## CsCN in R3m
DFT (r2SCAN) results
mass density: 3.47 g cm⁻³
cohesive energy: 4.74 eV/atom
experiment: CsCN (Pm-3m): density = 3.34 g/cm³

## TiRuTeO₇ in P2₁/c
r²SCAN+rVV10 results
V/N: 10.8 Å^3/atom

## Li₄C₃ in C2/m
AFQMC on cohesion (with the RPA's size correction) results
AFQMC atomization energy per atom: 4.26 eV/atom
correlation fraction of the cohesive energy (E_coh^corr/E_coh): 34 %

## Fe₂SeS₂ in P1̄
r²SCAN+rVV10 results
mass density: 4.99 g cm⁻³
E_compound − E_competing phases: 43 meV per atom
cohesive energy: 4.20 eV/atom
DOS at the Fermi level: 0.17 per eV per atom

## MgBe₈C₃N₂ in P3̄m1
AFQMC on cohesion (against r²SCAN) results
cohesive energy correction ΔE_coh from AFQMC: -0.24 eV/atom

## V₃Sn(211) slab in Pm3̄n
DFT (r2SCAN) results
work function φ: 4.22 eV

## NbVCo in P4₁22
DFT-PBEsol results
bulk modulus B: 228 GPa

## Bi2TaO5 in P21/c
r²SCAN+rVV10 results
mass density: 9.61 g cm⁻³
E_compound − E_competing phases: 50 meV per atom
cohesive energy: 5.55 eV/atom

## Cr₃O₅ in C2/c
r²SCAN+U results
maximum local moment m_max: 2.24 μB
net magnetization: 1.18 T
magnitude of the spin polarisation P at the Fermi energy: 100 %
magnetic energy difference ΔE = E_other − EFM (lowest-energy other order): 15 meV per magnetic atom

## Rb₂C₂ in P6̄2m
DFT (r2SCAN) results
formation energy: 0.19 eV/atom

## BIBO (BiB₃O₆)
r²SCANh results
calculated Eg (direct): 5.80 eV
calculated energy gap including spin-orbit interaction: 4.81 eV
mass density: 4.96 g cm⁻³
E_compound − E_competing phases: 13 meV per atom
experiment: band gap = 4.55 eV (single crystal), density = 4.8969 g/cm³ (single crystal)

## RbBC8 in P-62m
DFT (r2SCAN) results
bulk modulus B: 89 GPa

## ErYO₂(SeO₄) in C2/c
r²SCAN+rVV10 results
formation energy: -2.62 eV/atom

## La₃Sn in Cmcm
DFT (r2SCAN) results
calculated energy gap: 0.00 eV

## HfSbSiSe₆ in P3̄1m
r²SCAN+rVV10 results
V/N: 25.2 Å^3/atom

## LuMnSiO₅ in C2/c
DFT (r2SCAN) results
maximum altermagnetic spin splitting: 0.27 eV
mean altermagnetic spin-splitting energy ⟨ΔE⟩: 0.063 eV
E(lowest non-altermagnetic order) − E(lowest altermagnetic order): 0.2 meV per magnetic atom

## LaAs in Cmcm
DFT (r2SCAN) results
V/N: 28.3 Å^3/atom
experiment: LaAs (Fm-3m): volume = 29.09 Å³/atom (diffraction)

## Ir₂PdGe in Immm
DFT (r2SCAN) results
mass density: 16.01 g cm⁻³
E_compound − E_competing phases: 214 meV per atom
cohesive energy: 5.62 eV/atom
DOS at the Fermi level: 0.64 per eV per atom

## low-temperature tetragonal Pr₂NiO₄
HSE06 fit to orders, Monte Carlo results
remark: classical, and 356 K with the quantum factor
Néel temperature from HSE06 energy mapping: 178 K
experiment: Pr2NiO4 (Cmce): Néel temperature = 325 K (for Ni, roughly, of the Ni moments, by neutron diffraction and magnetisation, on a powder)

## PtAu₂O₅ in P1̄
DFT (r2SCAN) results
V/N: 14.4 Å^3/atom

## Al₂VO₄ in Pbcm
r²SCAN+U results
calculated energy gap: 0.93 eV

## spinel Fe₂GeO₄, start: HSE06
DFT (HSE06) results
HSE06 band gap before the G0W0 quasiparticle correction: 2.17 eV

## GaGe₂Sb in Pmma, start: HSE06
G₀W₀@HSE06 with spin-orbit coupling results
G0W0 class margin: 0.56 eV
E_inv (G0W0, negative for inverted bands): -0.56 eV
lasting inversion energy from one-shot GW: -0.56 eV

## Au₇P₆ in Ibam, no spin
r²SCAN+rVV10 results
calculated energy gap: 0.00 eV